First-principles data

Compound; Space group; Functional; Result; experimental value
NiCoTeO6; P42nm; HSE06; "maximum absolute local magnetic moment on Ni (atomic-sphere integration) 1.60 Bohr magnetons; maximum absolute local magnetic moment on Co (atomic-sphere integration) 1.31 Bohr magnetons"; -
CdV3O7; Pnma; HSE06; maximum absolute local magnetic moment on V (atomic-sphere integration) 0.71 Bohr magnetons; -
BiCo3O8; P21; HSE06; maximum absolute local magnetic moment on Co (atomic-sphere integration) 0.98 Bohr magnetons; -
cupric selenite (CuSeO3); P21/m; HSE06; "maximum absolute local magnetic moment on Cu (atomic-sphere integration) 0.73 Bohr magnetons; maximum absolute local magnetic moment on O (atomic-sphere integration) 0.13 Bohr magnetons"; CuSeO3 (monoclinic, P21/c): ordered moment = 0.46 μB (for Cu, 1.5 K, neutron diffraction)
C6H10BaNiO11; Cc; HSE06; maximum absolute local magnetic moment on Ni (atomic-sphere integration) 1.73 Bohr magnetons; -
La2TiCuAs2O2; P-4m2; HSE06; maximum absolute local magnetic moment on Ti (atomic-sphere integration) 0.47 Bohr magnetons; -
Pb2CuCl6; P21/c; HSE06; maximum absolute local magnetic moment on Cu (atomic-sphere integration) 0.66 Bohr magnetons; -
K2TlUCl8; P2/m; HSE06; maximum absolute local magnetic moment on U (atomic-sphere integration) 1.07 Bohr magnetons; -
CaCr(CO3)2; P-1; HSE06; maximum absolute local magnetic moment on Cr (atomic-sphere integration) 3.18 Bohr magnetons; -
SrCo3(CO3)4; R3; HSE06; maximum absolute local magnetic moment on Co (atomic-sphere integration) 2.64 Bohr magnetons; -
NiGa2MoO6; C2/c; HSE06; "maximum absolute local magnetic moment on Ni (atomic-sphere integration) 1.71 Bohr magnetons; maximum absolute local magnetic moment on Mo (atomic-sphere integration) 1.09 Bohr magnetons"; -
Cs4NaHg3F12; Im-3m; HSE06; maximum absolute local magnetic moment on Hg (atomic-sphere integration) 0.11 Bohr magnetons; -
K2TlCrCl6; P21/c; HSE06; maximum absolute local magnetic moment on Cr (atomic-sphere integration) 2.78 Bohr magnetons; -
SrV4O10; P-1; HSE06; maximum absolute local magnetic moment on V (atomic-sphere integration) 0.69 Bohr magnetons; -
CaUNbO6; P-31c; HSE06; maximum absolute local magnetic moment on U (atomic-sphere integration) 0.88 Bohr magnetons; -
Magnéli phase V5O9; -; HSE06; maximum absolute local magnetic moment on V (atomic-sphere integration) 1.46 Bohr magnetons; -